Compound & Space group & System & experiment & Method & Result \\
\hline
VOF & P2$_{1}$3 & - & - & HSE06 hybrid DFT & calculated E$_{g}$ (direct) 1.83 eV \\
Cs2HgPdF6 & I4/mmm & - & - & r²SCAN+rVV10 & ΔH$_{f}$ -2.20 eV/atom \\
RbTiCl$_{3}$ & P6$_{3}$/mmc & - & - & r²SCAN+rVV10 & calculated density 3.13 g/cm3; E$_{hull}$ (compound itself excluded from the hull) -36 meV atom⁻¹; cohesive energy 4.03 eV/atom \\
Th$_{2}$AsI$_{2}$ & R$\bar{3}$m & - & - & DFT (PBE) & isolated-layer ionization energy IE (work function if metallic) 3.55 eV; work function difference ΔΦ between the two faces of a free-standing layer 0.00 eV; calculated ΔE$_{g}$ (free-standing 1L − bulk) 0.00 eV; 2D magnetization M$_{2D}$ of a freestanding layer 0 μB per nm²; exfoliation energy normalised by in-plane area 0.50 meV/Å^2 \\
Rb$_{2}$SbBrCl$_{4}$ & Cm & - & - & r²SCAN+rVV10 & ΔH$_{f}$ -1.65 eV/atom \\
(C$_{2}$H$_{3}$N)$_{2}$(Br$_{2}$) & C2/m & - & - & HSE06+D3 & mean atomic volume 13.9 Å³ per atom \\
ZnLi$_2$GeS$_4$ & Pc, #7 & - & band gap 3.49 eV (β, monoclinic) & HSE06 hybrid DFT & calculated E$_{g}$ (direct) 4.04 eV \\
RbGeSi$_{2}$As$_{3}$ & Cmc2$_{1}$ & - & - & r2SCAN meta-GGA & net spin moment 0.00 μ_B/atom \\
BaRhSbF & P4/nmm & face: (0 0 1) & - & PET-OMat, on slabs that it relaxed and DFT didn't & weighted surface energy of the Wulff shape (slabs relaxed by MLIP only) 0.47 J m-2; Wulff area fraction of the predominant crystal form, from slabs optimized solely with a machine-learned interatomic potential 51 %; Wulff shape flatness (slabs relaxed with an MLIP only) 1.12; elongation ratio of the Wulff construction (ML-potential-relaxed slabs, no DFT relaxation) 1; ECS sphericity from surface slabs optimised with an ML potential alone 0.90; {001} facet fraction in the Wulff construction (MLIP-relaxed slabs, no DFT relaxation) 11 % \\
CaCo$_{4}$O$_{8}$ & C2/m & - & - & r²SCAN+U & mean atomic volume 11.5 Å³ per atom \\
LuTeBr & Pmmn & - & - & r²SCAN+rVV10 & mean atomic volume 32.9 Å³ per atom \\
LiZn2AlS4 & I-4 & - & - & r2SCAN meta-GGA & net spin moment 0.00 μ_B/atom \\
K$_{2}$MnTe$_{2}$ & I$\bar{4}$2d & - & K2MnTe2 (Ibam): volume 36.25 Å³/atom (diffraction) & r²SCAN+rVV10 & mean atomic volume 34.5 Å³ per atom \\
HgSe & Pnma & - & HgSe (tiemannite, F-43m): density 8.266 g/cm³ & optB86b-vdW & calculated density 8.53 g/cm3; E$_{hull}$ (compound itself excluded from the hull) 44 meV atom⁻¹ \\
MnCoSb & R$\bar{3}$m & - & MnCoSb (Fm-3m superstructure of C1b): saturation moment per atom 1.27 μB (stoichiometric bulk sample) & r2SCAN meta-GGA & highest magnetic moment on any atom 3.86 Bohr magnetons; J$_{s}$ 0.00 T; abs((N_↑ − N_↓)/(N_↑ + N_↓)) at E$_{F}$ 0.0 %; energy of the lowest non-ferromagnetic order relative to the ferromagnetic state -8 meV per magnetic atom \\
KSnAs & P63mc & - & - & optB86b-vdW & ΔH$_{f}$ -0.42 eV/atom \\
LiSn$_{2}$Te$_{3}$ & P3$_{1}$12 & - & - & r2SCAN meta-GGA & net spin moment 0.00 μ_B/atom \\
MgPdTe & F$\bar{4}$3m & - & - & r²SCAN+rVV10 & mean atomic volume 21.2 Å³ per atom \\
Na4Hg3Ge & R-3m & - & - & r2SCAN meta-GGA & ΔH$_{f}$ -0.21 eV/atom \\
Mn$_{3}$Cr$_{2}$S$_{6}$ & P$\bar{3}$m1 & - & - & r2SCAN meta-GGA & calculated band-gap energy 0.65 eV \\
2H-LiNbS$_{2}$ & - & - & volume 15.49 Å³/atom (diffraction) & r²SCAN+rVV10 & mean atomic volume 15.7 Å³ per atom \\
EuBiO$_{4}$ & C2/c & - & - & r²SCAN+rVV10 & net spin moment 0.00 μ_B/atom \\
La$_{2}$MnFeO$_{6}$ & P2$_{1}$/c & - & - & DFT (PBE) & highest magnetic moment on any atom 3.28 Bohr magnetons; J$_{s}$ 0.68 T; abs((N_↑ − N_↓)/(N_↑ + N_↓)) at E$_{F}$ 100 %; energy of the lowest non-ferromagnetic order relative to the ferromagnetic state 19.5 meV per magnetic atom \\
Ta$_{2}$Co & I4/mcm & - & band gap 0 eV (C16, a metal, no gap) & DFT (PBE) & calculated band-gap energy 0.00 eV \\